InSbNi2O6 [R3, No. 146], -2% biaxial strain in the (0001) plane | PBEsol | lattice parameter a 5.099 angstrom | lattice parameter c 14.30 angstrom | calculated density 6.961 g/cm³ | average nearest-neighbour interatomic distance 2.000 angstrom | d_min(O–first shell) 1.983 angstrom | longest O bond length in the first coordination shell 2.253 angstrom [expt.: unstrained InSbNi2O6 (trigonal corundum-related Ni3TeO6 type, R3): a = 5.217, c = 14.017 Å (295 K, hexagonal setting, X-ray powder diffraction)]
PbNa2GeS4 [C2/m, No. 12] | PBE | mean atomic volume 22 Å³/atom
eta2-CuAl, started as C2/m | r2SCAN | calculated electronic band gap 0.0 eV [expt.: band gap 0 eV (metallic, no gap)]
TiCo intermetallic [Pm-3m, No. 221], at 12 GPa | RPBE | DOS within ~0.2 eV of EF 0.895 states/eV per atom | mean carrier speed at the Fermi energy 3.530 10⁵ m/s | spin polarization near the Fermi level 38.33 %
wurtzite cadmium sulphide [P63mc, No. 186] | AM05 | mean atomic volume 25 Å³/atom [expt.: volume 25.12 Å³/atom (diffraction)]
CsRbGa6 intermetallic [Cm, No. 8], +5.4% shear strain between [010] and [100] | PBEsol | strain energy 5.929 meV/atom | shearing stress 1.393 GPa
β-tin silicon, -1.2% uniaxial strain along [110] | PET-OMAD-S (machine-learned potential) | strain energy 1.173 meV/atom | σ_uniaxial (tensile > 0) -2.053 GPa
Gd4Cu5P7 [I-42m] | PBE+U | ΔEf -0.8 eV per atom
GaTlPAs [Pmm2, No. 25] | PBE | mean atomic volume 26 Å³/atom
SbNbF8 [Cmmm] | optB88-vdW | reciprocal of the direction-averaged inverse hole effective mass 1.981 m₀
AlH3 [R-3c], -1.6% biaxial strain in the (0001) plane | HSEsol | calculated direct band gap 3.307 eV [expt.: unstrained AlH3 (R-3c): optical gap 3.72 eV (powder, UV-vis diffuse reflectance absorption edge)]
Ta4NbVN6 [P-6] | LDA | DOS within ~0.4 eV of EF 0.208 states/eV per atom